Calculated properties

Within DFT-LDA, SnPbSeTe (No. 123) is found to have a cell volume per atom of 29.2 Å³/atom.
Within GGA-PBEsol, Cu<sub>2</sub>CaO<sub>4</sub> (No. 88) (-4.5% (001) biaxial strain) is found to have a cell volume per atom of 10.2 Å³/atom.
Within PET-OMat-S (machine-learned potential), CoRhLu<sub>2</sub>C<sub>2</sub> (No. 47) (-0.75% (100) biaxial strain) is found to have a cell volume per atom of 14.7 Å³/atom.
Within PET-OMat-S (machine-learned potential), Ti<sub>2</sub>HfN<sub>3</sub> (No. 164) is found to have a cell volume per atom of 10.4 Å³/atom.
Within GGA-PBE, Pt2Si (P-62m) is found to have a cell volume per atom of 14.8 Å³/atom. In experiments on Pt2Si (I4/mmm), the volume is 15.49 Å³/atom (diffraction).
Within PBE+U, CoAgRbO<sub>2</sub> (No. 66) is found to have a cell volume per atom of 16.8 Å³/atom.
Within MACE-MPA-0 (machine-learned potential), TiMoCo6 (P-6m2) (+1.2% biaxial strain in the (0001) plane) is found to have a cell volume per atom of 11.8 Å³/atom.
AuCu3-type Pd<sub>3</sub>Sc was studied in GGA-PBE, where its cell volume per atom equals 16.1 Å³/atom. When it is measured, the volume is 15.79 Å³/atom (diffraction).
LuBa2Cu3O6 (P4/mmm) (+1% biaxial strain in the (110) plane) was studied in GGA-PBEsol, where its cell volume per atom equals 14.4 Å³/atom. Measurements on unstrained LuBa2Cu3O6 (P4/mmm) find a volume of 14.55 Å³/atom (diffraction).
Ti<sub>2</sub>SrCaO<sub>6</sub> (No. 25) (uniaxially strained by +1.5% along [100]) was studied in r²SCAN, where its cell volume per atom equals 11.9 Å³/atom.
Within r²SCAN+D3(BJ), Na2La2Zr3O10 (I4/mmm) is found to have a cell volume per atom of 14.5 Å³/atom.
Within DFT-LDA, cubic PbHfO3 (Pm-3m) (started as Pm-3m) is found to have a cell volume per atom of 13.6 Å³/atom. Experiment gives PbHfO3 (Pbam) a volume of 13.97 Å³/atom (diffraction).
K3NaS2O8 (P-3m1) (at 10 GPa) was studied in GGA-PBE, where its cell volume per atom equals 12.6 Å³/atom. In the lab, K3NaS2O8 (P-3m1) at ambient pressure shows a volume of 14.59 Å³/atom (diffraction).
CrTiCN (No. 160) was studied in GGA-PBEsol (remark: not the ground state), where its cell volume per atom equals 9.0 Å³/atom.
Within GGA-PBEsol, TaTiC<sub>2</sub> (No. 12) (uniaxially strained by +0.75% along [001]) is found to have a cell volume per atom of 10.5 Å³/atom.
Within r²SCAN, SiGe (No. 166) is found to have a cell volume per atom of 21.4 Å³/atom.
Within PBEsol+D3(BJ), HgS (No. 186) (+1.5% (0001) biaxial strain) is found to have a cell volume per atom of 25.1 Å³/atom. Experimentally, unstrained HgS (F-43m) has a volume of 25.05 Å³/atom (diffraction).
Within CHGNet 0.3.0+D3(BJ) (machine-learned potential), MoW<sub>3</sub>Se<sub>8</sub> (No. 25) (+1.5% (010) biaxial strain) is found to have a cell volume per atom of 20.3 Å³/atom.
Within GGA-PBE, Hg2PbS2Se (I-4m2) is found to have a cell volume per atom of 31.5 Å³/atom.
AlGaW<sub>4</sub>C<sub>2</sub> (No. 187) (uniaxially strained by +1% along [0001]) was studied in GGA-PBEsol, where its cell volume per atom equals 13.1 Å³/atom.
MoVTaO<sub>8</sub> (No. 8) was studied in r²SCAN, where its cell volume per atom equals 13.3 Å³/atom.
SnCsIBr<sub>2</sub> (No. 123) (uniaxially strained by -2% along [110]) was studied in r²SCAN, where its cell volume per atom equals 42.5 Å³/atom.
SiGe<sub>7</sub> (No. 156) (uniaxially strained by -4.5% along [0001]) was studied in GFN1-xTB (tight binding), where its cell volume per atom equals 23.5 Å³/atom.
LiMg6AlO8 (P4/mmm) was studied in GGA-PBE, where its cell volume per atom equals 9.3 Å³/atom.
Within r²SCAN, CrNiO<sub>4</sub> (No. 63) (uniaxially strained by -0.5% along [100]) is found to have a cell volume per atom of 11.3 Å³/atom. In the lab, unstrained CrNiO4 (Cmcm) shows a volume of 11.57 Å³/atom (diffraction).
HgCdZn<sub>2</sub>S<sub>4</sub> (No. 111) was studied in Stillinger-Weber (force field), where its cell volume per atom equals 22.2 Å³/atom.
Within GGA-PBEsol, FeB-type TiSi (Pnma) is found to have a cell volume per atom of 14.5 Å³/atom.
Within PET-OMat-S (machine-learned potential), Cu4In3Sn (Pmm2) is found to have a cell volume per atom of 18.3 Å³/atom.
GeBi<sub>3</sub>SbTe<sub>7</sub> (No. 156) (uniaxially strained by -1.2% along [11-20]) was studied in rev-vdW-DF2, where its cell volume per atom equals 32.8 Å³/atom.
Li3Cu (Pm-3m) was studied in SevenNet-0 (machine-learned potential), where its cell volume per atom equals 15.2 Å³/atom.
thenardite (Na2SO4) (Fddd) (+1.5% biaxial strain in the (001) plane) was studied in WC, where its cell volume per atom equals 13.1 Å³/atom. In the lab, unstrained Na2SO4 (Fddd) shows a volume of 12.67 Å³/atom (diffraction).
SnTiSrBaO<sub>6</sub> (No. 216) (-3% (001) biaxial strain) was studied in PET-MAD-S 1.6 (machine-learned potential), where its cell volume per atom equals 12.5 Å³/atom.